Calculated properties

| Compound | Symmetry | System | Method | Remark | ω_max(Γ) [cm⁻¹] | experiment |
|---|---|---|---|---|---|---|
| Al4Rh3Ru | P4/mmm, tetragonal | - | MACE-MPA-0 (machine-learned potential) | without LO-TO splitting | 366 | - |
| Mo4Nb5 | P-3m1, trigonal | - | PET-OMat-S (machine-learned potential) | without LO-TO splitting | 240 | - |
| B20 FeSi | - | under 8 GPa | DFT (LDA) | without LO-TO splitting | 517 | FeSi (cubic B20, P213) at ambient pressure: highest zone-centre phonon 454 cm⁻¹ (single crystal, 4 K, far-infrared reflectivity) |
| GeHfSiTa | P21/m, monoclinic | - | PET-OMat-S (machine-learned potential) | without LO-TO splitting | 423 | - |
| CoPtNi2Cu4 | I4mm | - | PET-OMat-S (machine-learned potential) | without LO-TO splitting | 259 | - |
| TiPtSi2 | Pmmm | - | DFT-PBEsol | without LO-TO splitting | 367 | - |
| NiP3Rh4Sr2 | P-4m2, tetragonal | - | MACE-MPA-0 (machine-learned potential) | without LO-TO splitting | 324 | - |
| PdSrTl | P-62m, hexagonal | - | DFT-r2SCAN | without LO-TO splitting | 133 | - |
| MgTiPd4 | Cmmm | - | DFT-PBEsol | without LO-TO splitting | 332 | - |
| PbPd6Sb | P4/mmm, tetragonal | - | PET-OMAD-S (machine-learned potential) | without LO-TO splitting | 184 | - |
| AgAlMoPt | F-43m, cubic | - | DFT-HSE06 | without LO-TO splitting | 244 | - |
| As2K4LiRb | R-3m, rhombohedral | - | MACE-MPA-0 (machine-learned potential) | without LO-TO splitting | 477 | - |